Computed values

Formula; Space group; Case; Method; Remark; Result; experiment
Ti6HfAl; P-6m2; +0.5% biaxial strain in the (0001) plane; PET-OMat-S (machine-learned potential); -; frequency of the lowest Γ-point optical mode (negative values denote imaginary frequencies) 43.20 cm^-1; -
zinc-blende ZnSe; F-43m; under 2 GPa; N12-SX; -; volume 22.2 Å3/atom; ZnSe (F-43m) at ambient pressure: volume = 22.55 Å³/atom (diffraction)
V4C3O; Cmmm; -; DFT-PBEsol; -; ρ(300 K) 33.7 micro-ohm cm; -
Pb5CdSe3Te3; P3m1; -; revTPSS; -; conduction-band effective mass 0.18 m₀; -
K4SiCN4; C2/m; -; DFT-r2SCAN; -; volume 20.0 Å3/atom; -
InGaAl3P5; R3m; -; HLE17; -; calculated minimum direct band gap 1.741 eV; -
CaF2; Fm-3m; +2% biaxial strain in the (110) plane; revPBE0; -; calculated energy band gap 10.28 eV; unstrained CaF2 (fluorite, Fm-3m): band gap = 12.0 eV
CdGeN2 (cadmium germanium nitride); I-4m2; -; DFT-HSE06; -; calculated energy band gap 0.84 eV; -
Sn2PtTe6; P-3m1; -; r2SCAN+rVV10; -; frequency of the lowest Γ-point optical mode (negative values denote imaginary frequencies) 19.00 cm^-1; -
Pb5S2Se2Te; R3m; -1% uniaxial strain along [0001]; r2SCAN+rVV10; -; "strain energy 0.429 meV per atom; uniaxial stress (+ tensile, − compressive) -0.470 GPa"; -
BaGe2 (barium digermanide); R-3m; -; DFT-r2SCAN; -; formation energy from the elements -0.49 eV per atom; -
MgCdSi2P4; I-4; +1.2% (001) biaxial strain; DFT-r2SCAN; -; frequency of the lowest Γ-point optical mode (negative values denote imaginary frequencies) 92.70 cm^-1; -
La2ZnAl3; R-3m; -; DFT (LDA); -; bulk modulus 73 GPa; -
PtCo3Si4; R3; -; vdW-DF; doubtful: it includes the strain energy of another functional's geometry; formation energy from the elements -0.22 eV per atom; -
Mg4Si3GeN8; P1; +1.2% uniaxial strain parallel to [010]; PBE0; -; calculated energy band gap 5.82 eV; -
Fe2SnGe; Fm-3m; -; WC; -; calculated energy band gap 0.00 eV; -
Ni2Al2Ge; P-3m1; -; DFT-PBEsol; -; "second-order elastic constant C33 287.4 GPa; second-order elastic constant C44 96.37 GPa; νH 0.263; longitudinal wave speed cL in a polycrystal 6.575 km/s; transverse acoustic velocity vT in polycrystalline form 3.728 km/s; Debye characteristic temperature from elastic data 518.6 K"; -
Mo2H; I4_1/amd; -; DFT (LDA); -; volume 10.7 Å3/atom; -
La4Cd3Ga; R-3m; fixed La4Zn3Ga cell; DFT-r2SCAN; without LO-TO splitting; highest Γ-point phonon frequency 138 cm^-1; -
RbLiTiF6; P312; -; DFT-PBEsol; -; calculated minimum direct band gap 5.133 eV; -
AsSI (arsenic sulfoiodide); P2_1/m; -; HSE06+D3; -; calculated minimum direct band gap 2.234 eV; -
Ga5P4As; I-4m2; -; r2SCAN+rVV10; -; calculated minimum direct band gap 1.701 eV; GaP0.8As0.2 (alloy, F-43m): smallest direct gap = 2.44 eV (polycrystal, 1e+17 carriers per cm³, 300 K, electroreflectance)
InAl2P3; Imm2; on the lattice of InAl2As3; DFT-PBEsol; -; "mean NN distance 2.477 Å; average distance from the P site to its 4 nearest neighbors 2.518 Å"; -
CdZn3S3Se; R3m; -; DFT-PBEsol; -; bulk modulus 69 GPa; -